Relaxed structures from a DFT study of cubic BN (F-43m) with S on 1.56% of the N sites (1.3×10²¹ cm⁻³); periodic array of neutral dopants, at the undoped r2SCAN lattice

They can include metastable forms, forms that only their symmetry keeps from distorting, and reference structures, such as a clean host or a free molecule. Many lattices were held, and may come from another functional.

A doped cell (64 B, 63 N and 1 S atoms), relaxed in r2SCAN on the undoped crystal's lattice:
128
Lattice="0 7.2194 7.2194 7.2194 0 7.2194 7.2194 7.2194 0" pbc="T T T"
N 0.896 0.933 0.933
N 2.708 2.71 0.903
N 4.51 4.512 0.903
N 6.286 6.323 0.933
B 3.61 1.805 1.805
B 5.414 3.609 1.805
B 7.218 5.413 1.824
B 9.025 7.22 1.824
N 2.708 0.903 2.71
N 0.902 2.707 2.707
N 4.512 2.707 2.707
N 2.708 4.512 2.705
N 6.317 4.512 2.71
N 4.512 6.317 2.707
N 8.122 6.317 2.711
N 6.314 8.125 2.713
B 5.414 1.805 3.609
B 3.61 3.609 3.609
B 7.22 3.612 3.612
B 5.417 5.415 3.612
B 9.026 5.412 3.614
B 7.217 7.221 3.614
B 10.827 7.219 3.612
B 5.414 9.024 3.609
B 9.024 9.022 3.612
N 4.51 0.903 4.512
N 2.708 2.705 4.512
N 6.317 2.71 4.512
N 0.896 4.481 4.481
N 4.514 4.512 4.512
N 8.122 4.513 4.513
N 2.738 6.323 4.481
N 6.317 6.317 4.513
N 9.926 6.317 4.513
N 4.518 8.125 4.509
N 8.122 8.121 4.513
N 6.314 9.921 4.509
B 7.218 1.824 5.413
B 5.417 3.612 5.415
B 9.026 3.614 5.412
B 3.629 5.413 5.413
B 7.22 5.415 5.415
B 10.824 5.412 5.412
B 5.419 7.221 5.412
B 9.023 7.219 5.415
B 12.615 7.22 5.413
B 7.217 9.019 5.412
B 10.827 9.022 5.415
B 9.025 10.81 5.413
N 6.286 0.933 6.323
N 4.512 2.707 6.317
N 8.122 2.711 6.317
N 2.738 4.481 6.323
N 6.317 4.513 6.317
N 9.926 4.513 6.317
S 0.902 6.317 6.317
N 4.516 6.317 6.317
N 8.122 6.317 6.317
N 11.728 6.317 6.317
N 6.317 8.121 6.317
N 9.926 8.121 6.317
N 2.738 8.152 6.31
N 4.512 9.927 6.317
N 8.122 9.923 6.317
N 6.286 11.701 6.31
B 9.025 1.824 7.22
B 7.217 3.614 7.221
B 10.827 3.612 7.219
B 5.419 5.412 7.221
B 9.023 5.415 7.219
B 12.615 5.413 7.22
B 3.629 7.22 7.22
B 7.22 7.219 7.219
B 10.824 7.221 7.221
B 5.417 9.022 7.219
B 9.026 9.019 7.221
B 12.614 9.045 7.224
B 7.218 10.81 7.22
B 10.849 10.809 7.224
B 14.314 7.344 7.344
B 9.149 12.509 7.344
N 6.314 2.713 8.125
N 4.518 4.509 8.125
N 8.122 4.513 8.121
N 6.317 6.317 8.121
N 9.926 6.317 8.121
N 4.514 8.122 8.122
N 8.122 8.121 8.121
N 11.726 8.125 8.125
N 6.317 9.924 8.122
N 9.93 9.921 8.125
N 2.738 6.31 8.152
N 8.128 11.701 8.152
B 5.414 3.609 9.024
B 9.024 3.612 9.022
B 7.217 5.412 9.019
B 10.827 5.415 9.022
B 5.417 7.219 9.022
B 9.026 7.221 9.019
B 12.614 7.224 9.045
B 7.22 9.022 9.022
B 10.829 9.024 9.024
B 14.434 9.045 9.045
B 9.029 10.809 9.045
B 10.849 12.629 9.045
N 6.314 4.509 9.921
N 4.512 6.317 9.927
N 8.122 6.317 9.923
N 6.317 8.122 9.924
N 9.93 8.125 9.921
N 8.122 9.927 9.927
N 11.731 9.927 9.927
N 9.93 11.728 9.932
B 9.025 5.413 10.81
B 7.218 7.22 10.81
B 10.849 7.224 10.809
B 9.029 9.045 10.809
B 10.829 10.829 10.829
B 14.434 10.809 10.809
B 12.614 12.629 10.809
N 6.286 6.31 11.701
N 8.128 8.152 11.701
N 9.93 9.932 11.728
N 11.726 11.728 11.728
B 9.149 7.344 12.509
B 14.314 12.509 12.509
B 10.849 9.045 12.629
B 12.614 10.809 12.629
